DFT results

LiBaN in Pnma by r²SCAN → net magnetic moment μ 0.00 μB/atom
CaCoSi2O6 in C2/c, no. 15 by r²SCAN+U → mass density 3.75 g/cm^3, energy relative to competing phases -9 meV/atom
caesium tetrachlorocuprate in Pnma, no. 62 by r²SCAN+rVV10 (remark: the magnetic order is undecided) → net magnetic moment μ 0.00 μB/atom; vs experiment: Cs2CuCl4 (I4/mmm): saturation moment per atom 0.1457 μB (along c, 2 K, magnetometry)
HgO in R-3 by r²SCAN+rVV10 → formation energy -0.37 eV per atom; vs experiment: HgO (Pnma): formation enthalpy -21.62 kcal/mol (yellow form)
NaTlS2 in I4/mcm, no. 140, element: Na by PBEsol, harmonic → softest optical mode frequency at q = 0 in GGA-PBEsol (negative if unstable) 29 1/cm, GGA-PBEsol frequency of the top Gamma-point phonon excluding the LO shift 309 1/cm, min ω_ph(q) over cell-doubling q (PBEsol, < 0 if imaginary) 25 1/cm, most negative imaginary-mode wavenumber calculated with the PBEsol functional (0 if none) 0 1/cm, ω_max (PBEsol phonons) 309 1/cm, centroid of the PBEsol phonon density of states 142 1/cm
C3S in P4/mmm, no. 123, spin polarization neglected by r²SCAN → mass density 3.70 g/cm^3, crystal binding energy relative to isolated atoms 5.97 eV per atom; vs experiment: Ca3SiO5 (hatrurite, R3m): density 3.02 g/cm³ (X-ray density)
CrZr3O9 in P-3, no. 147 by r²SCAN+rVV10 → mass density 4.26 g/cm^3, energy relative to competing phases 43 meV/atom, crystal binding energy relative to isolated atoms 6.76 eV per atom
LaGeI in P-3m1, no. 164 by r²SCAN+rVV10 → compression modulus 28 GPa
Cs2TaO2N in Cmcm by r²SCAN → formation energy -1.92 eV per atom
EuRhSi in I41md, no. 109 by r²SCAN → maximum local moment m_max 6.68 Bohr magnetons, saturation magnetic polarisation J_s 0.00 T, magnitude of the spin polarisation of the Fermi-level density of states 0.0 %, FM stabilisation energy against the most favourable competing order -13 meV per magnetic atom
Tl3TaS4 in I-43m by HSE06 → theoretical lowest direct bandgap 3.20 eV; vs experiment: band gap 2.7 eV (optical absorption edge)
cubic BaF2 in Fm-3m, start: HSE06 by GW (G0W0 from HSE06) → theoretical energy gap 11.04 eV; vs experiment: band gap 10.59 eV
europium(II) molybdate in I41/a, no. 88 by PBE → mass density 6.04 g/cm^3, energy relative to competing phases -119 meV/atom, crystal binding energy relative to isolated atoms 6.02 eV per atom, DOS at the Fermi level 0.24 per eV per atom
MgAlCrO4 in Imma by r²SCAN+U → frozen-geometry energy gain of ferromagnetic over antiparallel order -19.0 meV per magnetic atom, shift in FM stabilisation energy relative to antiparallel order for each 1% of volume expansion 1.78 meV per magnetic atom, relative volume excess of the ferromagnetic state over the antiparallel spin state 0.21 %, FM/AFM ratio of local magnetic moment magnitudes 1.01, relative decrease in the AFM stabilization energy for a 1% volume expansion 9.3 %, energy difference E_FM − E_AFM at the same geometry 19 meV per magnetic atom
ZrCoRuAl in P42/mmc, no. 131 by r²SCAN → mass density 7.88 g/cm^3, energy relative to competing phases 23 meV/atom, crystal binding energy relative to isolated atoms 5.69 eV per atom, DOS at the Fermi level 0.26 per eV per atom
BaNiCuP2 in I-4m2, no. 119 by r²SCAN → rigidity modulus 39 GPa, E 100 GPa
ZrTiZn4 in F-43m, no. 216 by r²SCAN → mass density 7.07 g/cm^3, energy relative to competing phases -5 meV/atom, crystal binding energy relative to isolated atoms 3.05 eV per atom, DOS at the Fermi level 0.37 per eV per atom
CuInF6 in P312 by r²SCAN → mass density 5.01 g/cm^3, energy relative to competing phases 20 meV/atom, crystal binding energy relative to isolated atoms 3.66 eV per atom
Cs3CuAu2Sb2 in C2/m, no. 12 by HSE06 → theoretical lowest direct bandgap 1.79 eV
La4Co2Cu5Si8 in P-42m by r²SCAN → mass density 6.01 g/cm^3, energy relative to competing phases 69 meV/atom, crystal binding energy relative to isolated atoms 4.89 eV per atom, DOS at the Fermi level 0.36 per eV per atom
NaOsO3 in Fd-3m, no. 227 by r²SCAN → maximum local moment m_max 1.13 Bohr magnetons, saturation magnetic polarisation J_s 0.00 T, FM stabilisation energy against the most favourable competing order -209 meV per magnetic atom; vs experiment: NaOsO3 (perovskite, Pnma): ordered moment 1 μB (for Os)
Tl2MgCdF6 in P4/mmm by HSE06 → theoretical lowest direct bandgap 5.11 eV, mass density 6.91 g/cm^3, energy relative to competing phases 21 meV/atom
CsKNb2Se6 in Cm, no. 8 by r²SCAN+rVV10 → average volume per atom 28.8 Å^3/atom
LiAsSe2 in Cc by r²SCAN → average volume per atom 22.8 Å^3/atom; vs experiment: volume 21.74 Å³/atom (100 K, diffraction)